{"compound": "BaIrRh2In4", "space_group": "No. 166", "system": "biaxial ε_∥ = +4.5%, (11-20) plane", "method": "DFT-r2SCAN", "density of states within about 0.2 eV of the Fermi level [states/eV per atom]": 0.554, "energy relative to the unstrained cell [meV/atom]": 33.07, "mean in-plane stress, positive in tension [GPa]": 4.621}
{"compound": "HfZr2Se6", "space_group": "P-31c", "system": "+1% biaxial strain in the (0001) plane", "method": "HLE17", "theoretical smallest direct gap [eV]": 1.228}
{"compound": "CaGeSeO6", "space_group": "P312", "method": "DFT-r2SCAN", "volume [Å³/atom]": 11.7}
{"compound": "In5GaAs3Sb3", "space_group": "No. 156", "method": "DFT-HSE06", "theoretical band gap [eV]": 0.00}
{"compound": "RbIrS2", "space_group": "No. 164", "method": "WC", "theoretical band gap [eV]": 1.18}
{"compound": "CS14", "space_group": "R-3m", "system": "at 3 GPa", "method": "HSE06+D3(BJ)", "lowest optical phonon at the zone centre (negative if imaginary) [cm⁻¹]": 38.11}
{"compound": "CsRbCa2Sb2", "space_group": "P4mm", "system": "on the lattice of CsRbCa2Bi2", "method": "DFT-PBEsol", "mean electron effective mass [m_e]": 0.22}
{"compound": "TaW2Ti4Cr2", "space_group": "No. 12", "method": "MACE-MPA-0 (machine-learned potential)", "shear modulus (Hill average) [GPa]": 52.91, "Young's modulus (Hill average) [GPa]": 143.3, "Poisson's ratio (Hill average)": 0.354, "longitudinal speed of sound in a polycrystal [km/s]": 4.827, "transverse speed of sound in a polycrystal [km/s]": 2.294, "elastic Debye temperature [K]": 308.2}
{"compound": "MgLi2SiS4", "space_group": "No. 39", "method": "DFT-PBEsol", "density [g/cm³]": 2.003, "mean distance to the nearest neighbour [Å]": 2.198, "lattice constant a [Å]": 7.990, "lattice constant b [Å]": 7.405, "lattice constant c [Å]": 10.90}
{"compound": "NpSb (neptunium monoantimonide)", "space_group": "No. 123", "experimental value": "NpSb (Fm-3m): volume 30.58 Å³/atom (diffraction)", "method": "DFT-HSE06", "remark": "doubtful: it relaxed to a cell whose proportions differ from the given one's by over 8%", "volume [Å³/atom]": 28.0}
{"compound": "CaCo2Ge2", "space_group": "No. 139", "method": "DFT-r2SCAN", "density of states within about 0.2 eV of the Fermi level [states/eV per atom]": 0.367}
{"compound": "ordered Al2S2Se0.5Te0.5", "space_group": "No. 12", "system": "at the lattice parameters of Ga4S4SeTe", "method": "DFT-PBEsol", "mean distance to the nearest neighbour [Å]": 2.371, "mean distance from the Al site to its 5 nearest neighbours [Å]": 2.527}